We ran GGA-PBEsol on Cs4HfIn4SiP8 (space group I222) and found that its calculated E_gap is 1.63 eV.
When Sb(SO4)F3 (space group P2_13) is calculated with HSE06, the calculated E_gap is 5.41 eV.
We ran HSE06 on CaPtSiO5 (space group C2/c) and found that its calculated E_gap is 2.34 eV.
We ran G0W0 with spin-orbit coupling on CsCd4As3 (space group P4/mmm) and found that its calculated E_gap is 0.84 eV.
When Mg2Ga4O2S5Cl2 (space group P3m1) is calculated with HSE06, the calculated E_gap is 2.45 eV.
When ordered FeAs0.5P1.5 (space group Pm) is calculated with r²SCAN+rVV10, the calculated E_gap is 0.52 eV.
We ran HSE06 on MoSn15Ge16Si32 (space group P-4) and found that its calculated E_gap is 0.97 eV.
When inverse trirutile Cr2WO6 (space group P4_2/mnm) is calculated with HSE06, the calculated E_gap is 2.89 eV.
When Mg17AlTe18 (space group P2/m) is calculated with r²SCAN, the calculated E_gap is 2.47 eV.
We ran HSE06 on lanthanum disilicate (La2Si2O7) (space group P2_1/m) and found that its calculated E_gap is 6.69 eV.
We ran HSE06 on BaAl2O(BO3)2 (space group Cmcm) and found that its calculated E_gap is 5.64 eV. When BaAl2O(BO3)2 (R32) is measured, the optical gap is 6.19 eV.
We ran r²SCANh on Mg23ON15H (space group P1) and found that its calculated E_gap is 2.12 eV.
When Rb2CaHgF6 (space group R3) is calculated with HSE06, the calculated E_gap is 5.21 eV.
We ran HSE06 on Cr2Ge3O12 (space group C2/c) and found that its calculated E_gap is 2.42 eV.
We ran r²SCAN+rVV10 on K2LuHfO3N (space group Pnma) and found that its calculated E_gap is 3.20 eV.
When CuHg2InS4 (space group Pmn21) is calculated with HSE06, the calculated E_gap is 0.73 eV.